Calculations on rutile TaO2 in P42/mnm, no. 136 with GGA-PBEsol yield a density of states within about 0.2 eV of the Fermi energy of 0.406 states/eV per atom. With GGA-PBE, we obtain for a two-dimensional crystal of WMoSe4 (uniaxial strain of +2.25% in the sheet plane, transverse to the shortest primitive vector, no Poisson relaxation) an ionization potential (IP) of 5.28 eV. With r2SCAN+rVV10, we obtain for YScAlN3 in Imm2 an atomic volume of 11.6 Å³/atom. Calculations on Tl3ClBr2 in P-6m2 (+3.38% shear strain between [0001] and [1-100]) with GGA-PBEsol yield a strain energy of 1.546 meV per atom and a shear stress of 0.435 GPa. Calculations on Ti2TaMoSi4 in Pmm2, no. 25 (ε_biax = -1.5% in the (001) plane) with GGA-PBEsol yield a density of states within about 0.2 eV of the Fermi energy of 0.453 states/eV per atom, a strain energy of 5.748 meV per atom and an average in-plane stress (σ_xx + σ_yy)/2 (tensile > 0) of -4.057 GPa. With GGA-PBE, we obtain for BN in F-43m, no. 216 (+2% biaxial (001) strain at constant perpendicular cell length) a calculated bandgap energy of 4.07 eV. Experiment gives unstrained BN (cubic, F-43m) a band gap of 6.4 eV. Calculations on Pb2SSe in C2/m, no. 12 with GGA-PBEsol yield a calculated bandgap energy of 0.19 eV. Measurements on PbS0.5Se0.5 (alloy, Fm-3m) find a band gap of 0.33 eV (300 K). With SevenNet-0 (machine-learned potential), we obtain for ZrTiH2 in Pmmm, no. 47 ([010] axis strained by +3%, remaining dimensions unchanged) a strain energy of 4.869 meV per atom and a longitudinal stress in uniaxial tension (+) or compression (−) of 4.251 GPa. With PET-MAD-S 1.6 (machine-learned potential), we obtain for wurtzstannite Ag2ZnSnS4 (remark: without LO-TO splitting) a highest-frequency Γ mode without LO–TO splitting of 337 cm^-1. Calculations on InGa3Te4 in P3m1, no. 156 (-1.5% [1-100] uniaxial strain) with rVV10 yield an average lateral strain of 0.357 %. With r2SCAN meta-GGA, we obtain for 8H-ZnS a unit cell dimension a of 3.809 Å, a unit cell dimension c of 24.90 Å, a ρ of 4.138 g/cm³, an average nearest-neighbour interatomic distance of 2.332 Å, a shortest bond length from Zn to its first coordination sphere of 2.332 Å and a longest center-to-vertex distance in the Zn coordination polyhedron of 2.338 Å. Measurements on ZnS (P63mc) find a = 3.82, c = 24.96 Å (8H). Measurements on ZnS (wurtzite, P63mc) find a density of 4.102 g/cm³. With PBE0, we obtain for AgSbCl4 in C2/m, no. 12 (ε_biax = +3% in the (100) plane) a calculated bandgap energy of 3.45 eV. With PET-OMat-S (machine-learned potential), we obtain for TiAl in P-6m2, no. 187 (ε_biax = +3% in the (0001) plane) (remark: without LO-TO splitting) a highest-frequency Γ mode without LO–TO splitting of 335 cm^-1. With PBE+U, we obtain for Mn2Zn2Nb2O9 in P-3c1 an atomic volume of 11.9 Å³/atom. In experiments on Mn2Zn2Nb2O9 (P3c1), the volume is 11.46 Å³/atom (diffraction). With GGA-PBEsol, we obtain for ScZrMo4 in F-43m, no. 216 (at p = 10 GPa) a density of states within about 0.2 eV of the Fermi energy of 0.662 states/eV per atom. Calculations on La2YAlO6 in P4/mmm, no. 123 with GGA-PBE yield a ρ of 5.958 g/cm³, an average nearest-neighbour interatomic distance of 2.126 Å, a unit cell dimension a of 4.143 Å, a unit cell dimension c of 7.953 Å and a ⟨d⟩ from the Y site to its 6 NNs of 2.113 Å. With GGA-PBE, we obtain for TiMo in Cmmm, no. 65 a density of states within about 0.2 eV of the Fermi energy of 1.223 states/eV per atom and a mean Fermi velocity ⟨v_F⟩ of 4.362 10⁵ m/s. With PET-MAD-S 1.6 (machine-learned potential), we obtain for SnGe7 in Cm, no. 8 an atomic volume of 24.5 Å³/atom. Calculations on TaMo2ReS8 in Pmm2, no. 25 with r2SCAN+rVV10 yield a density of states within about 0.4 eV of the Fermi energy of 0.364 states/eV per atom. Calculations on Zn3PBi in Pmm2 (+1.6% biaxial strain in the (001) plane) with GGA-PBEsol yield a calculated bandgap energy of 0.00 eV. With PET-OMat-S (machine-learned potential), we obtain for Si2CGe in P3m1, no. 156 (ε_biax = +0.8% in the (11-20) plane) a strain energy of 1.486 meV per atom and an average in-plane stress (σ_xx + σ_yy)/2 (tensile > 0) of 1.841 GPa. With PET-OMAD-S (machine-learned potential), we obtain for chalcopyrite AgGaS2 in I-42d, no. 122 (ε_biax = +2% in the (001) plane) an atomic volume of 21.1 Å³/atom. Experimentally, unstrained AgGaS2 (I-42d) has a volume of 21.30 Å³/atom (diffraction). Calculations on CdZnVO4 in P4322, no. 95 with r2SCAN meta-GGA yield a highest spin magnetic moment among all atomic sites of 1.000 Bohr magnetons. Calculations on LiInS2 in P3m1, no. 156 with GGA-PBEsol yield an enthalpy of formation of -0.86 eV/atom. With GGA-PBEsol, we obtain for AuCuSn2 in P-3m1 (+1% biaxial strain in the (0001) plane) an atomic volume of 20.7 Å³/atom. Calculations on Sn3ZnO4 in P-1, no. 2 with DFT-LDA yield an atomic volume of 16.6 Å³/atom. Calculations on Fe2Co3Au3 in Pmmm (at 4 GPa) with GGA-PBE yield a longest center-to-vertex distance in the Fe coordination polyhedron of 2.780 Å and a volume change of -2.275 %. With AM05, we obtain for CuMnSb in I-4m2, no. 119 a magnetic moment of 0.00 Bohr magnetons per atom. Calculations on InGa2BN4 in P3m1, no. 156 (at p = 12 GPa) with LAK yield a harmonic average of the effective mass of holes over crystal directions of 0.668 m_e. With r2SCAN meta-GGA, we obtain for rhodochrosite (MnCO3) (ε_biax = -1.5% in the (10-10) plane) an effective mass of electrons of 1.31 m_e. Calculations on Ta3NiSi4 in Pm, no. 6 with MACE-MPA-0 (machine-learned potential) yield an enthalpy of formation of -0.37 eV/atom. With PBE+D3(BJ), we obtain for Ga3AlP2As2 in Cm, no. 8 (+0.75% [001] uniaxial strain) a calculated bandgap energy of 1.15 eV.